{"formula": "Ni2Tb2O7", "sg": "Fd-3m", "xc": "r²SCAN+U", "crystal density [g/cc]": 7.61, "energy relative to competing phases [meV per atom]": 90}
{"formula": "KAgV2Te2O12", "sg": "Cc", "case": "temperature: 300, mass of: K, mass: 107.9", "xc": "Boltzmann equation in the hybrid HSE06, with K's mass set to 107.9", "relative coherence contribution to the lattice thermal conductivity at 300 K (BTE, HSE06, mass of one element modified) [%]": 55.69, "Γ_4ph/Γ_total of heat-carrying modes (300 K, BTE, HSE06, modified mass for one element) [%]": 12.3, "MFP above which phonons carry half of the heat at 300 K (HSE06 Boltzmann transport, mass of one element altered) [nm]": 1.4, "κ_L along a at 300 K (HSE06 BTE, one element's mass changed) [W m-1 K-1]": 1.08, "BTE-calculated LTC along the b axis at 300 K using the HSE06 hybrid functional with one element assigned a different mass [W m-1 K-1]": 1.33, "κ_lat,c (300 K, BTE, HSE06, mass substitution on one element) [W m-1 K-1]": 1.26}
{"formula": "scheelite-type hafnium silicate", "experiment": "HfSiO4 (I41/amd): highest zone-centre phonon 1018 cm⁻¹ (Raman spectroscopy)", "xc": "r2SCAN", "highest zone-centre vibrational wavenumber excluding the longitudinal-optical (LO) shift [1/cm]": 900, "fraction of the full-spectrum IR intensity in the strongest line between 770 and 1250 cm⁻¹ [%]": 41, "band strength A of the most intense infrared absorption within 770–1250 cm⁻¹ [km/mol per formula unit]": 2390, "total IR intensity per unit volume between 770 and 1250 cm⁻¹ [km/mol per Å³]": 49.06, "frequency of the strongest IR mode between 770 and 1250 cm⁻¹ [1/cm]": 852}
{"formula": "Sn2Cu3Sb", "sg": "P63/mmc", "xc": "r²SCAN+rVV10", "bulk elastic modulus [GPa]": 94}
{"formula": "orthorhombic inverse perovskite Sr3SiO", "experiment": "band gap 0.84 eV (powder, diffuse reflectance), optical gap 0.84 eV (from a Tauc plot for a direct gap, at room temperature, by diffuse reflectance, on a pressed powder)", "xc": "HSE06", "theoretical minimum vertical gap between the valence and conduction bands [eV]": 0.76, "theoretical E_g^SOC [eV]": 0.75}
{"formula": "YMg3N3", "sg": "P63/mmc", "case": "gap: G0W0, wavelength: 193, period: 100, width: 30, height: 150", "xc": "r²SCAN with the gap of G0W0 from r²SCAN, with independent particles", "film refractive index at 193 nm": 2.44, "imaginary part of the film's refractive index at 193 nm": 0.98}
{"formula": "Ag2CuTaTe4", "sg": "P-42m", "case": "temperature: 300", "xc": "r2SCAN", "lattice contribution to the c-axis thermal conductivity at 300 K from Boltzmann transport theory at the r2SCAN level [W m-1 K-1]": 3.22}
{"formula": "pyrite-type platinum diphosphide", "sg": "Pa-3", "xc": "r2SCAN", "magnetization M [μ_B/atom]": 0.00}
{"formula": "Nd2BiO2", "sg": "I4/mmm", "case": "(105) surface", "xc": "r²SCAN+rVV10", "work function [eV]": 3.53}
{"formula": "Pt3CaO6", "sg": "Cmmm", "xc": "first-order quasi-harmonic phonons in HSE06 (with r²SCAN's k-mesh correction)", "HSE06 equilibrium volume at 300 K with phonon contributions [Å³/atom]": 11.80, "degree of cancellation of the positive part of the thermal expansion by negative-γ phonon modes at 300 K with the HSE06 hybrid functional [%]": 2}
{"formula": "GaAlTe2", "sg": "R3m", "xc": "r²SCAN+rVV10", "E_form [eV per atom]": -0.44}
{"formula": "SiSe4", "sg": "I-42d", "xc": "r²SCAN+rVV10", "E_form [eV per atom]": -0.19}
{"formula": "Al6RuGe2", "sg": "P-62m", "xc": "r2SCAN", "E_form [eV per atom]": -0.18}
{"formula": "InMg2PN4", "sg": "Pmn21", "xc": "HSE06", "V/N [Å³/atom]": 11.8}
{"formula": "Bi2In2RbCs5As2(10-1) surface", "sg": "C2/m", "xc": "r²SCAN+rVV10", "γ_surf [J/m²]": 0.27}
{"formula": "lithium calcium phosphate (LiCaPO4)", "sg": "P31c", "xc": "DD-r²SCANH", "difference between the lowest direct and fundamental band gaps (E_dir − E_g) in DD-r2SCANH [eV]": 0.00}